DFT results

monoclinic SrBeF4 (P2_1/c, no. 14) was studied in r²SCAN, where its heat of formation equals -3.9 eV/atom. MgOs3B4 (Cmcm) was studied in r²SCAN, where its heat of formation equals -0.3 eV/atom. monoclinic Zr8Pt8Au8O (Pm, no. 6) (spin polarisation off) was studied in r²SCAN, where its mean atomic volume equals 18 Å³ per atom. Within r²SCAN, tetragonal Ti3Ge3Sb2S (P4/nmm, no. 129) is found to have a heat of formation of -0.6 eV/atom. The (210) surface plane of cubic TiRe (Pm-3m, no. 221) was studied in PBE, where its surface formation energy equals 2.9 J m-2. Al2Mo3O12 (R-3) was studied in r²SCAN, where its ρ equals 3.30 g/cm3, its energy above the lowest-energy combination of other phases equals -27 meV atom⁻¹ and its cohesive energy equals 5.88 eV/atom. rhombohedral LiInSe2 (R-3m, no. 166) was studied in r²SCAN+rVV10, where its magnetic moment equals 0.0 μ_B/atom. Within r²SCAN, tetragonal HoCuP2 (P4/nmm, no. 129) is found to have a mean atomic volume of 17 Å³ per atom. the TiN/1.8 nm HfO2/0.7 nm SiO2 gate stack with 3 N in the O layer was studied in our DFT code (LDA), where its threshold voltage equals 0.0413 V, its channel sheet carrier density equals 10.4 10¹²/cm², its effective work function of the gate electrode (Φm,eff) equals 4.25 eV and its work of separation (WoS) equals 7.79 J m-2. Within r²SCAN, triclinic Cu8Sn2Se2S7 (P1, no. 1) is found to have a magnetic moment of 0.0 μ_B/atom. Within PBEsol, TlInF6 (R-3) is found to have a ρ of 5.76 g/cm3. Within HSE (33% exact exchange) defect and phase energies in mass action, GaP, doped with 10^17.35 cm⁻³ Mg, grown at 900 °C with anion share 0.4 and 10^−1 bar of hydrogen, annealed at 550 °C is found to have a supersaturation of the dopant of -0.278 eV. Within PBE perturbation theory with r²SCAN-D4 force constants, Mg-ZIF with F at the 2-, 4- and 5-positions of the linker is found to have an ε_static of 1.86. Within r²SCAN, CsInF4 (Cmcm) is found to have a magnetic moment of 0.0 μ_B/atom. Within r²SCAN+rVV10, monoclinic BaGa2SiTe6 (C2, no. 5) (spin polarisation off) is found to have a calculated Eg^dir of 0.57 eV. Within r²SCAN+rVV10, orthorhombic KY2CuS4 (Cmcm, no. 63) is found to have a heat of formation of -1.9 eV/atom. monoclinic Ba2Cu2ThTe5 (C2/m, no. 12) was studied in r²SCAN+rVV10, where its minimum site-exchange energy of two unlike atoms equals 1.30 eV. Within PBE, orthorhombic LuSi (Cmcm, no. 63) is found to have a ρ of 8.42 g/cm3, an energy above the lowest-energy combination of other phases of -74 meV atom⁻¹, a cohesive energy of 5.15 eV/atom and a DOS at EF of 0.46 per eV per atom. As measured, LuSi (Cmcm) has a density of 8.461 g/cm³ (X-ray). SnO co-doped with 10^20 cm⁻³ Na and 10^19.4 cm⁻³ Pb and grown at 300 °C with an anion share of 1 was studied in VASP (PBEsol with hybrid band edges) (remark: in holes, at the solubility limit), where its common logarithm of the doping limit per cubic centimetre equals 17.48. hexagonal YGaO3 (P6_3cm, no. 185) was studied in r²SCAN, where its magnetic moment equals 0.0 μ_B/atom. GaAs grown at 1000 °C (anion share 0.65) with Zn at a doping level of 10^19.9 cm⁻³ was studied in HSE (33% exact exchange) defect energies in mass action, where its log₁₀(p/cm⁻³) equals 19.90, its log10 of the solubility limit in cm⁻³ equals 20.32 and its supersaturation of the dopant equals -0.236 eV. Within r²SCAN, Rh7Ga8H (P4mm) (no spin) is found to have a heat of formation of -0.6 eV/atom. The (001) surface of Sc2Hf2HO (P-4m2) was studied in PBE, where its surface formation energy equals 1.3 J m-2. cubic SrSiO3 (Pm-3m, no. 221) was studied in HSE06, where its calculated Eg^dir equals 5.41 eV. Within PBE, tetragonal MgPt2 (I4/mcm, no. 140) is found to have a heat of formation of -0.2 eV/atom. Within r²SCAN, Li2GeF6 (P42/mnm) is found to have a ρ of 3.66 g/cm3 and a cohesive energy of 4.34 eV/atom. Bi in Ge(001) at −1.5% strain under Br at Δμ = −0.45 eV was studied in our DFT code (r²SCAN), where its surface energy (E_surf) equals 0.678 J m-2, its chemical potential for surface clearing equals -0.852 eV, its distance to the nearest phase transition equals 0.35 eV and its segregation energy E_seg equals -2.35 eV. BaAg2GeS4 (I-42m) was studied in r²SCAN+rVV10, where its ρ equals 4.95 g/cm3, its energy above the lowest-energy combination of other phases equals -31 meV atom⁻¹ and its cohesive energy equals 4.05 eV/atom. In experiments on BaAg2GeS4 (I-42m), the density is 4.93 g/cm³ (tetragonal, calculated from X-ray cell). orthorhombic Mo2N3 (Immm, no. 71) was studied in a learned potential, which relaxed it where DFT didn't, where its V (MLIP-relaxed) equals 10.54 Å³ per atom, its E_form (relaxed and evaluated with an ML potential) equals -0.140 eV/atom and its energy above hull (E_hull) from relaxation with only a machine learning interatomic potential equals 263 meV atom⁻¹. Within our DFT code (rVV10), the pyrazine-bridged coordination polymer [Zn(SiF6)(C4H4N2)2] strained by +0.5% is found to have a PLD of 3.55 Å, an Eb(CO2) of 53.7 kJ/mol, an Eb(C2H2) of 59.3 kJ/mol and a Xe binding energy of 45.6 kJ/mol. Within r²SCAN, hexagonal UPtAl (P-62m, no. 189) is found to have a calculated band-gap energy of 0.0 eV. In the lab, UPtAl (P-62m) shows a band gap of 0 eV (a metal, no gap). GaAs:Ge ([Ge] = 1.3×10¹⁴ cm⁻³, ε = +0.315%) was studied in effective-mass theory with HSE06 parameters and dopant level, in ionisation statistics, where its T_freeze-out equals 47.5 K.